{"compound": "hexagonal Cu1 In2 O6 Sn1", "space_group": "P-6m2, no. 187", "system": "+1% equibiaxial strain in (0001)", "method": "CHGNet 0.3.0 (machine-learned potential)", "volume [Å^3/atom]": 13.2}
{"compound": "orthorhombic Mo1 Se8 W3", "space_group": "Imm2, no. 44", "system": "-2% equibiaxial strain in (010)", "method": "PET-MAD-S 1.6+D3(BJ) (machine-learned potential)", "volume [Å^3/atom]": 20.1}
{"compound": "YInN2", "space_group": "P4/mmm", "method": "SevenNet-0 (machine-learned potential)", "volume [Å^3/atom]": 14.0}
{"compound": "8H-zinc sulfide", "system": "-4.5% equibiaxial strain in (0001)", "method": "MACE-MPA-0 (machine-learned potential)", "volume [Å^3/atom]": 19.0, "experimental value": "unstrained ZnS (8-layer polytype, P63mc): volume = 19.71 Å³/atom (diffraction)"}
{"compound": "AlSb", "space_group": "F-43m", "system": "+1.5% biaxial strain in the (111) plane", "method": "PBE", "volume [Å^3/atom]": 31.1, "experimental value": "unstrained AlSb (F-43m): volume = 28.86 Å³/atom (diffraction)"}
{"compound": "orthorhombic Ge1 O4 Sn1", "space_group": "Cmmm, no. 65", "method": "LDA", "volume [Å^3/atom]": 10.5}
{"compound": "orthorhombic Mg1 Se3 Zn2", "space_group": "Imm2, no. 44", "system": "uniaxial [001] strain of +3%", "method": "r²SCAN", "volume [Å^3/atom]": 24.0}
{"compound": "orthorhombic Ag5 Bi4 In3", "space_group": "Pmm2, no. 25", "method": "PBEsol", "volume [Å^3/atom]": 23.9}